Calculated properties

Formula  Symmetry  lab value  Functional  Remark  Result
strontium tin telluride Sr₄SnTe₅  R3̄m  -  MACE-MPA-0 (machine-learned potential)  without LO-TO splitting  highest phonon wavenumber at q = 0 (without LO–TO splitting) 149 cm-1
Mg₂SiO₄  P3̄m1  Mg2SiO4 (Fd-3m): highest zone-centre phonon = 834 cm⁻¹ (Raman)  r²SCAN+D3(BJ)  without LO-TO splitting  highest phonon wavenumber at q = 0 (without LO–TO splitting) 992 cm-1
titanium zirconium tungsten nitride TiZrWN₃  P6̄  -  MACE-MPA-0 (machine-learned potential)  -  wavenumber of the lowest-lying optical phonon at the Brillouin zone centre (negative if imaginary) 121.5 cm-1
Mg3Zn3S4Te2  P3m1  -  DFT-PBEsol  -  Hill shear modulus 17.54 GPa; modulus of elasticity (Hill average) 47.51 GPa; elastic stiffness coefficient c11 80.74 GPa; elastic stiffness coefficient c12 41.22 GPa; elastic stiffness coefficient c13 34.88 GPa; elastic stiffness coefficient c33 106.3 GPa